Simulation summary

| Crystal | Space group | System | Functional | Remark | Result | experiment |
|---|---|---|---|---|---|---|
| orthorhombic Pd₂Pt₄GeSi₂ | #71 | ε = +3% along [010], all other strain components zero | PBE | - | near-Fermi-level density of states (DOS, window half-width ≈ 0.2 eV) 0.340 states/eV per atom; energy difference ΔE with respect to the unstrained lattice 10.78 meV atom⁻¹; axial stress under uniaxial loading (tensile positive) 6.778 GPa | - |
| cubic cadmium(II) sulfide | #216 | shear strain of +4.5% between the [001] and [110] directions | SevenNet-0 (machine-learned potential) | - | energy difference ΔE with respect to the unstrained lattice 3.141 meV atom⁻¹; shear stress 0.919 GPa | - |
| MnHg2S3 | I-4m2 | +1% biaxial strain in the (100) plane | PBE | - | max. atomic spin moment ms 4.297 Bohr magnetons | - |
| trigonal HfWS₄ | #164 | - | PBE | doubtful: it includes the strain energy of another functional's geometry | heat of formation -1.08 eV/atom | - |
| Ga2NP | Cm | +1% uniaxial strain along [001] | PET-OMAD-S (machine-learned potential) | - | energy difference ΔE with respect to the unstrained lattice 0.763 meV atom⁻¹; axial stress under uniaxial loading (tensile positive) 1.567 GPa | - |
| cubic Ga₁₂GdMg₁₆ | #217 | - | PBE+U | - | net magnetic moment μ 0.25 Bohr magnetons per atom | - |
| ZrTaSi4 | C2/m | - | r²SCAN | - | calculated energy gap 0.00 eV | - |
| calcite-type gallium orthoborate | #167 | (0001) biaxial strain, ε = -2.4% | PBEsol | - | V/N 8.4 Å^3/atom | unstrained GaBO3 (R-3c): volume = 8.53 Å³/atom (100 K, diffraction) |